DFT results

SbSBr [Pnma, orthorhombic] by optB88-vdW => unit-cell edge length a 8.344 Å, lattice constant b 3.984 Å, lattice parameter c 9.873 Å [measured: a = 8.178, b = 3.934, c = 9.7 Å (diffraction, on the paper's own axes)]
Ca5(PO4)3F [P63/m] by r2SCANh => incompressibility 96 GPa [measured: bulk modulus = 98 GPa (fluorapatite)]
L21 Ru<sub>2</sub>TiGe by DFT-r2SCAN => formation energy per atom -0.76 eV per atom
β-brass (CuZn) [Pm-3m] by OFR2 => atomic volume 12.2 Å³ per atom [measured: volume = 12.77 Å³/atom (diffraction)]
B2 RhGa [Pm-3m, cubic] by r2SCANh => atomic volume 13.4 Å³ per atom [measured: volume = 13.55 Å³/atom (diffraction)]
BaCu<sub>2</sub>GeS<sub>4</sub> [P3<sub>1</sub>21, trigonal], on the r2SCAN structure by r2SCAN0 => computed minimum direct band gap 3.33 eV [measured: band gap = 2.49 eV (UV-vis diffuse reflectance)]
CoP<sub>2</sub> [P2<sub>1</sub>/c, monoclinic] by DFT-PBE => atomic volume 13.1 Å³ per atom
Cs<sub>2</sub>ZnGe<sub>3</sub>S<sub>8</sub> [P2<sub>1</sub>/c, monoclinic] by BLYP => atomic volume 34.2 Å³ per atom [measured: volume = 27.55 Å³/atom (293 K, diffraction)]
ZnAl<sub>2</sub>O<sub>4</sub> spinel [Fd-3m, cubic] by DFT-r2SCAN => formation energy per atom -2.90 eV per atom [measured: formation enthalpy = -2067 kJ/mol, or -3.06 eV/atom (cubic)]
B2 ZrCo [Pm-3m, cubic] by LAK => unit-cell edge length a 3.282 Å [measured: a = 3.197 Å (B2)]
Na<sub>2</sub>Ti<sub>2</sub>Sb<sub>2</sub>O [I4/mmm, tetragonal] by revPBE => longitudinal sound velocity 4.29 km s⁻¹, transverse elastic wave velocity 2.43 km s⁻¹, Debye temperature 285 K [measured: Debye temperature = 209 K (calorimetric, low-temperature heat capacity fit)]
AgAlTe2 [I-42d] by vdW-DF2 => unit-cell edge length a 6.627 Å, lattice parameter c 12.439 Å [measured: a = 6.309, c = 11.85 Å (chalcopyrite, 298 K)]
rutile (TiO<sub>2</sub>) by AM05 => unit-cell edge length a 4.598 Å, lattice parameter c 2.937 Å [measured: a = 4.594, c = 2.959 Å (rutile)]
chalcopyrite AgGaTe<sub>2</sub> by BLYP (remark: without LO-TO splitting) => top zone-centre optical mode 174 cm⁻¹
hauerite (MnS<sub>2</sub>) by vdW-DF2 => C<sub>33</sub> 90.1 GPa, C<sub>44</sub> 32.9 GPa, C<sub>66</sub> 32.9 GPa
wurtzite AlN by r2SCANh (remark: the highest of several in any direction) => ω<sub>LO</sub>(Γ) 937 cm⁻¹ [measured: zone-centre LO phonon = 912 cm⁻¹ (hexagonal, single crystal, E1, infrared spectroscopy)]
ferroelectric Sn<sub>2</sub>P<sub>2</sub>S<sub>6</sub> by DFT-PBE => atomic volume 25.4 Å³ per atom [measured: volume = 22.86 Å³/atom (diffraction)]
Cu2NiSn [Fm-3m] by revPBE+D3 => magnetization M 0.00 μ_B/atom
MoI<sub>2</sub> [Cmce, orthorhombic] by revPBE (remark: it relaxed far from the starting structure) => unit-cell edge length a 19.430 Å, lattice constant b 13.185 Å, lattice parameter c 13.185 Å [measured: a = 15.803, b = 12.562, c = 12.562 Å (diffraction, on the paper's own axes)]
K2Mn(SO4)2·2H2O [P-1] by HSEsol => formation energy per atom -1.69 eV per atom [measured: K2Mn(SO4)2(H2O)2 (phase not stated): formation enthalpy = -743.7 kcal/mol (298 K)]
BaB<sub>6</sub> [Pm-3m, cubic] by vdW-DF2 => unit-cell edge length a 4.307 Å [measured: a = 4.276 Å]
dimorphite (As<sub>4</sub>S<sub>3</sub>) [Pnma, orthorhombic] by revPBE (remark: it relaxed far from the starting structure) => atomic volume 64.3 Å³ per atom [measured: volume = 26.28 Å³/atom (diffraction)]
cubic RbBH<sub>4</sub> [F-43m, cubic] by BLYP => formation energy per atom -0.45 eV per atom [measured: RbBH4 (Fm-3m): formation enthalpy = -59 kcal/mol, or -0.426 eV/atom]
BaNd<sub>2</sub>ZnO<sub>5</sub> [I4/mcm, tetragonal] by revPBE+D3 (remark: of the electrons alone, at long wavelengths) => refraction index 2.19, birefringence 0.0206
monoclinic double perovskite Sr<sub>2</sub>InNbO<sub>6</sub> by revPBE+D3 => ε<sub>∞</sub> 4.69
lime (CaO) by r2SCANh => unit-cell edge length a 4.789 Å [measured: a = 4.8 Å (cF8)]
BaZnF<sub>4</sub> [Cmc2<sub>1</sub>, orthorhombic] by DFT-r2SCAN => formation energy per atom -3.42 eV per atom
magnetite (Fe<sub>3</sub>O<sub>4</sub>) by DFT-r2SCAN => atomic volume 10.4 Å³ per atom [measured: volume = 10.50 Å³/atom (diffraction)]
K<sub>3</sub>Mo<sub>10</sub>O<sub>30</sub> [C2/m, monoclinic] by PBE+U => formation energy per atom -2.01 eV per atom
antifluorite Be<sub>2</sub>C by BLYP => formation energy per atom -0.33 eV per atom [measured: formation enthalpy = -117 kJ/mol (at 298 K, by solution calorimetry)]
Ba<sub>3</sub>Gd<sub>2</sub>P<sub>4</sub>S<sub>16</sub> [Pbcn, orthorhombic] by B3LYP => unit-cell edge length a 19.810 Å, lattice constant b 10.587 Å, lattice parameter c 13.122 Å [measured: a = 19.127, b = 10.28, c = 12.648 Å (293 K, diffraction, on the paper's own axes)]
Ba3V2O8 [R-3m] by AM05 => atomic volume 15.7 Å³ per atom [measured: volume = 15.88 Å³/atom (diffraction)]